| crystal | symmetry | system | method | bulk modulus K [GPa] | lab value |
|---|---|---|---|---|---|
| CaAuAl | Pnma | - | r2SCAN meta-GGA | 74 | - |
| ZrFe2Co4P4 | Amm2 | - | r2SCAN meta-GGA | 191 | - |
| AcIn3 | Pm-3m | - | r2SCAN meta-GGA | 49 | - |
| TaCrB3 | Cmcm | ISPIN = 1 | GGA-PBE | 299 | - |
| KF2 | I4/mmm | - | r2SCAN+rVV10 | 26 | - |
| Ti2CuAlB6 | Pmmm | no spin | r2SCAN meta-GGA | 220 | - |
| SrAgAs | P63/mmc | - | r2SCAN+rVV10 | 58 | - |
| Fe4Ni5Ge3 | P4/mmm | - | r2SCAN meta-GGA | 185 | - |
| titanium monosulphide | P-6m2 | - | GGA-PBE | 141 | - |
| GdMg4Au4 | I4/mmm | - | r2SCAN meta-GGA | 79 | - |
| CsPaOCl4 | P4/mcc | ISPIN = 1 | r2SCAN meta-GGA | 18 | - |
| Ba3Ge4C2 | Ibam | - | r2SCAN+rVV10 | 39 | - |
| PbNiO3 | R3c | - | r2SCAN meta-GGA | 149 | - |
| Ba2CaWO6 | Fm-3m | - | GGA-PBE | 112 | - |
| Sc(HF2)F2 | R3 | - | r2SCAN meta-GGA | 18 | - |
| ZrVN | P4/nmm | - | GGA-PBE | 218 | - |
| YCoB4 | Imma | - | r2SCAN meta-GGA | 208 | - |
| Ti2TcIn | Fm-3m | - | r2SCAN meta-GGA | 161 | - |
| Gd2Pt | Pnma | - | r2SCAN meta-GGA | 71 | - |
| RbAlGe2O6 | P1 | - | r2SCAN+rVV10 | 28 | - |
| Gd3Pt2AuBi3 | P3m1 | - | r2SCAN meta-GGA | 84 | - |
| Ba(N3)Cl | P21/m | - | r2SCAN+rVV10 | 42 | - |
| Ca2YFe2N5 | Immm | - | r2SCAN meta-GGA | 140 | - |
| ordered Rb0.5Na1.5PtC2 | P21/m | - | r2SCAN+rVV10 | 52 | - |
| ScRhBi | F-43m | - | r2SCAN meta-GGA | 109 | - |
| HgPo | P3121 | - | r2SCAN+rVV10 | 27 | - |
| manganese(IV) oxide | Pa-3 | - | r2SCAN meta-GGA | 274 | MnO2 (pyrolusite, P42/mnm): bulk modulus = 260 GPa (isothermal) |
| ZnO | F-43m | - | r2SCAN+rVV10 | 154 | ZnO (wurtzite (B4), P63mc): bulk modulus = 144 GPa (ultrasonic pulse technique) |
| lithium dimolybdate | C2 | - | r2SCAN meta-GGA | 11 | - |
| PbSnTe2 | R-3m | - | r2SCAN+rVV10 | 45 | - |
| VOsSi | Pnma | ISPIN = 1 | r2SCAN meta-GGA | 247 | - |
| Ti3Os2Ir | P-3m1 | - | r2SCAN meta-GGA | 258 | - |